According to HSEsol, Cd4Te3Se (Pmm2) has a cell volume per atom of 32 Å³ per atom. At the r²SCAN with the gap of HSE06, with independent particles level, VSr2Cl6 (No. 14) shows a film k at 365 nm of 0.00 and an index of refraction of the film at 365 nm of 1.78. At the hybrid DFT (HSE06) level, stillwellite-type BaBAsO5 shows a calculated smallest direct gap of 5.82 eV. Experimentally, Ga (Cmce) has a mean surface energy of 0.767 J/m² (283 to 293 K). According to DFT-PBEsol, the Ga(331) surface (No. 225) has a surface energy of 0.6 J/m2. At the DFT (r2SCAN) level, Ga2Ca3N4 (No. 15) shows a calculated band-gap energy of 2.6 eV. According to r²SCAN+rVV10, SbAsTe3 (No. 12) has a net spin moment of 0.0 μB per atom. At the DD-r²SCANH with spin-orbit coupling level, ZnMg2As2 (No. 156) shows a calculated band-gap energy of 1.3 eV. In the lab, Cd2P2O7 (P-1) shows a volume of 12.12 Å³/atom (292 K, diffraction). At the r²SCAN+rVV10 level, Cd2P2O7 (P-1) shows a cell volume per atom of 12 Å³ per atom. Measurements on Bi4Te2S (R-3m) find a density of 8.39 g/cm³ (joséite-B, calculated from measured cell, X-ray cell). According to rev-vdW-DF2, Bi4Te2S (No. 166) has a calculated density of 8.15 g cm⁻³, a decomposition energy (negative if stable) of 6 meV atom⁻¹ and an electronic density of states at the Fermi level N(EF) of 0.03 per eV per atom. According to DFT (r2SCAN), Zn3Rh2Ni (No. 164) has a cell volume per atom of 13 Å³ per atom. At the DFT (r2SCAN) level, the GaTa4Si(211) surface (No. 124) shows a work function of 4.5 eV. At the r²SCAN+rVV10 level, ScPa (No. 166) shows a formation enthalpy of 0.1 eV per atom.